Measurements on Fe2AlB2 (Cmmm) find a saturation moment per atom of 0.5 μB (orthorhombic AlFe2B2 type, powder, SQUID magnetometry). When Fe₂AlB₂ (Cmmm) is calculated with LDA, the net magnetization is 0.38 μ_B/atom.
When MnFe₂Pt₂Ni₅ (P4/mmm) (uniaxial [100] strain of -1%) is calculated with CHGNet 0.3.0 (machine-learned potential), the elastic strain energy is 0.362 meV/atom and the uniaxial stress (+ tensile, − compressive) is -0.981 GPa.
When Lu₂CN₂O₂ (P6₃/mmc) is calculated with HSE06 (remark: doubtful: it includes the strain energy of another functional's geometry), the formation enthalpy is -2.27 eV/atom.
When LuCu₃P₂ (P-3m1) is calculated with HSE06 (remark: without LO-TO splitting), the highest-frequency Γ mode without LO–TO splitting is 295 cm-1.
We ran PBEsol on Fe₄PtNi (Cmmm) and found that its distance from Ni to its farthest first-shell neighbor is 2.590 Å.
When Sc2AlGaN4 (Pm) (at 10 GPa) is calculated with HSE06, the calculated electronic band gap is 2.86 eV.
When KAlBiH (P3m1) is calculated with PET-OMat-S (machine-learned potential), the GH is 12.05 GPa, the aggregate Young's modulus Y (VRH) is 30.01 GPa, the stiffness matrix element C11 is 53.22 GPa, the stiffness matrix element C12 is 17.55 GPa, the stiffness matrix element C13 is 11.03 GPa and the stiffness matrix element C33 is 18.18 GPa.
When Co₃Ni₃Cu (Cm) is calculated with r2SCAN, the formation enthalpy is 0.04 eV/atom.
When WRu2Pt (Amm2) is calculated with r2SCAN, the density is 16.52 g/cm3, the mean nearest-neighbor separation is 2.634 Å, the lattice parameter a is 3.841 Å, the unit cell dimension b is 7.789 Å, the cell length c is 7.806 Å and the Ru-site bond length averaged over the 12 nearest neighbours is 2.744 Å.
When Ta₉S₈ (P1) is calculated with PET-OMat-S (machine-learned potential), the bulk modulus is 126 GPa.
We ran r2SCAN on Nb₂TiZr₂N₅ (R3m) and found that its formation enthalpy is -1.64 eV/atom.
When MnNi₂Zn (R-3m) is calculated with PBEsol (remark: not the ground state), the net magnetization is 0.00 μ_B/atom.
We ran rev-vdW-DF2 on TiV3SSe7 (Pm) and found that its net magnetization is 0.24 μ_B/atom.
When Ca₂WSeO₈ (P2/c) (ε = +2.25% along [100], all other strain components zero) is calculated with PBEsol, the directionally averaged hole effective mass (harmonic mean) is 2.319 m₀, the elastic strain energy is 2.288 meV/atom and the uniaxial stress (+ tensile, − compressive) is 2.994 GPa.
We ran EAM (force field) on Ni₂AgCu₅ (C2/m) (ε_biax = +2% in the (010) plane, all other strains zero) and found that its elastic strain energy is 7.903 meV/atom and its average in-plane normal stress (+ tensile, − compressive) is 4.853 GPa.
When Zr₈OsRu (P-1) (uniaxial [001] strain of +1.6%) is calculated with HSE06, the near-Fermi-level density of states (DOS, window half-width ≈ 0.2 eV) is 0.905 states/eV per atom, the elastic strain energy is 3.498 meV/atom and the uniaxial stress (+ tensile, − compressive) is 3.012 GPa.
We ran PBEsol on CoCu₅Pd₃ (Imm2) (under an applied pressure of 20 GPa) and found that its lattice parameter a is 3.406 Å, its unit cell dimension b is 7.809 Å, its cell length c is 7.715 Å, its density is 11.26 g/cm3, its mean nearest-neighbor separation is 2.473 Å and its distance from palladium to the closest atom in its first coordination shell is 2.501 Å.
We ran r2SCAN+D3(BJ) on Hf₂S₂SeTe (Cm) and found that its distance from tellurium to the closest atom in its first coordination shell is 2.876 Å and its distance from Te to its farthest first-shell neighbor is 2.879 Å.
We ran r2SCAN on NpCo₂Si₂ (I4/mmm) (remark: not the ground state) and found that its V/N is 14.6 Å³ per atom.
We ran r2SCAN on V₅C₆ (Cmmm) and found that its near-Fermi-level density of states (DOS, window half-width ≈ 0.4 eV) is 0.528 states/eV per atom.
When C8H18N2O4 (C2/m) (at 4 GPa) is calculated with rVV10 (remark: doubtful), the directionally averaged hole effective mass (harmonic mean) is 2.239 m₀.
Experimentally, GdAg2In (Fm-3m) has a volume of 21.12 Å³/atom (diffraction). When GdAg₂In (Fm-3m) is calculated with r2SCAN, the V/N is 21.4 Å³ per atom.
We ran r2SCAN on Ru₂PtAl₃ (P4/mmm) and found that its stiffness matrix element C33 is 382.9 GPa, its stiffness matrix element C44 is 112.7 GPa, its isotropic Poisson ratio (VRH) is 0.288, its vL (polycrystal) is 6.084 km s⁻¹, its transverse elastic wave velocity in the polycrystal is 3.319 km s⁻¹ and its Debye temperature from elastic constants is 462.4 K.
When MgCdZn₄Se₆ (P3m1) is calculated with PBEsol, the bulk modulus is 59 GPa.
We ran SCAN on tetragonal indium monotelluride (uniaxial [001] strain of +0.8%) and found that its strong-absorption edge at α = 10 × 10⁴ cm⁻¹ is 1.817 eV, its spectral reflectance at 589 nm is 43.91 %, its refractive index at a wavelength of 589 nm is 4.723, its extinction coefficient k at 589 nm is 0.963, its refractive index at a wavelength of 193 nm is 1.002 and its extinction coefficient k at 193 nm is 2.181.
We ran HSE12 on Rh4Cu2In2BC (I4/mmm) (+4.5% shear strain between [110] and [001]) and found that its near-Fermi-level density of states (DOS, window half-width ≈ 0.2 eV) is 0.159 states/eV per atom, its elastic strain energy is 2.778 meV/atom and its σ_shear is 1.500 GPa.
When Tl₂MnSiTe₄ (I-42m) is calculated with PBEsol, the average electron effective mass is 0.38 m₀.
We ran rMS-RPBEl on AcAgSO₆ (P312) and found that its near-Fermi-level density of states (DOS, window half-width ≈ 0.2 eV) is 0.871 states/eV per atom.
When monoclinic benzene (C₆H₆) ((001) in-plane biaxial strain of -3%) is calculated with r2SCAN+D3(BJ)-ATM, the average electron effective mass is 1.50 m₀.
When Cs₃K₂AuSb₂ (R-3m) (cell parameters taken from Cs₃K₂AuAs₂) is calculated with r2SCAN, the calculated electronic band gap is 1.51 eV.
We ran SevenNet-0 (machine-learned potential) on In₃Al₄As₄Bi₃ (R3m) and found that its V/N is 30.1 Å³ per atom.
When RbMnCl3 (Pm-3m) is calculated with DSH, the calculated electronic band gap is 7.06 eV.